{"compound": "cristobalite-like germanium diselenide(110) surface", "space_group": "I-42d", "system": "film 10.2 angstroms in thickness", "method": "optB86b-vdW", "calculated minimum direct energy gap [eV]": 1.416, "measured": "bulk GeSe2 (P21/c): band gap 2.5 eV (crystalline)"}
{"compound": "γ-InSe", "space_group": "R3m", "system": "sheet, 2 layers", "method": "PBE+D3(BJ)", "calculated minimum direct energy gap [eV]": 1.103, "measured": "bulk InSe (rhombohedral, R3m): smallest direct gap 1.35 eV"}
{"compound": "AsIn3NSb(11-20) surface", "space_group": "P3m1", "system": "film 8.3 angstroms in thickness", "method": "DFT-PBEsol", "calculated minimum direct energy gap [eV]": 0.356}
{"compound": "B20 iron monosilicide", "method": "HSEsol", "remark": "doubtful: the step to a band edge, which was taken from another method's bands, may not hold here", "calculated minimum direct energy gap [eV]": 1.382, "measured": "smallest direct gap 0.07 eV (cubic FeSi (B20), single crystal, 7 K, spectroscopic ellipsometry)"}
{"compound": "ZrSSe", "space_group": "P63mc", "system": "sheet, 2 layers", "method": "RPBE", "calculated minimum direct energy gap [eV]": 1.032}
{"compound": "In2P3Tl(11-20) surface", "space_group": "P3m1", "system": "film 6.3 angstroms in thickness", "method": "DFT-r2SCAN", "calculated minimum direct energy gap [eV]": 1.224}
{"compound": "LuAgSe2", "space_group": "P212121", "system": "(001) surface, 13.4 Å film", "method": "HSE06@PBE", "calculated minimum direct energy gap [eV]": 2.295}
{"compound": "KSbSe2", "space_group": "P2/c", "system": "(001) surface, 18.8 Å film", "method": "DFT-PBE", "calculated minimum direct energy gap [eV]": 1.083}